When the (111) surface of Fe (Fm-3m) (11.8 Å film) is calculated with DFT-PBEsol (remark: doubtful), the DOS within ~0.2 eV of E<sub>F</sub> is 1.928 states/eV per atom. We ran DFT-PBE on the (10-10) surface of ZrTaC2 (R-3m) (4.7 Å film) and found that its avg. NN distance r<sub>NN</sub> is 2.100 Å, its z<sub>max</sub> − z<sub>min</sub> of the slab's atomic positions is 3.576 Å and its min. internuclear distance is 2.001 Å. When CdCl<sub>2</sub> (cadmium dichloride) (R-3m) is calculated with PBE+D3(BJ) (remark: doubtful), the hole effective mass m<sub>h</sub>* harmonically averaged over directions is 1.311 m_e. We ran TPSS on the (010) surface of Y2HfGeO7 (Cm) (13.9 Å film) (remark: doubtful: it includes the strain energy of another functional's geometry) and found that its surface formation energy is 1.16 J/m². When ferroelectric lithium metatantalate is calculated with DFT-PBEsol, the atomic volume is 10.5 Å³ per atom. Measurements on it find a volume of 10.56 Å³/atom (diffraction). When the (100) surface plane of Ta-Nb-Ru compound TaNbRu<sub>2</sub> (P2/m) (4.5 Å slab) is calculated with PET-OMat-S (machine-learned potential), the surface formation energy is 2.01 J/m². When Sb replacing Se (site 5 of 5) in Pt<sub>3</sub>SSe<sub>5</sub> (Cm) (substituted fraction x = 1/15) is calculated with r2SCAN+D3(BJ) (remark: doubtful: the average over energy may be far from the value at the Fermi level itself, and can even change the other way), the DOS within ~0.4 eV of E<sub>F</sub> is 0.198 states/eV per atom. When the SiSn (100) surface (Pmm2) (hydrogen-terminated film, 10.7 Å thick) is calculated with DFT-r2SCAN, the E<sub>vac</sub> − E<sub>CBM</sub> is 3.56 eV. We ran MACE-MPA-0+D3(BJ) (machine-learned potential) on Bi replacing Te (site 1 of 2) in InGaSeTe (P1) (substituted fraction x = 1/8) and found that its substitutional energy is 0.95 eV. We ran optB86b-vdW on the (0001) surface plane of Mn-Fe compound Mn<sub>3</sub>Fe<sub>4</sub> (R-3m) (5.6 Å slab) (remark: doubtful) and found that its net spin moment is 0.36 Bohr magnetons per atom. When a neutral Mg-site vacancy in magnesium cadmium tin oxide MgCdSn<sub>2</sub>O<sub>6</sub> (R3) (40 atoms/cell) is calculated with DFT-PBEsol, the calculated largest energy gap near the Fermi level is 1.761 eV and the calculated HOMO-LUMO energy gap ΔE<sub>HL</sub> is 0.000 eV. We ran DFT (LDA) on Bi replacing Te (next to 1 Cd and 3 Zn) in CdZn<sub>5</sub>S<sub>3</sub>Te<sub>3</sub> (P3m1) (substituted fraction x = 1/9) and found that its substitutional energy is 1.55 eV.